1. spinel dicobalt titanate (space group Fd-3m): r2SCAN+U maximum local magnetic moment 2.61 μB, volume magnetization μ_0M 0.93 T, lowest energy among non-FM spin configurations, referenced to FM 2 meV per magnetic atom; vs observed: Co2TiO4 (alloy, Fd-3m): ordered moment = 2.11 μB (for Co, 1.6 K, neutron powder diffraction)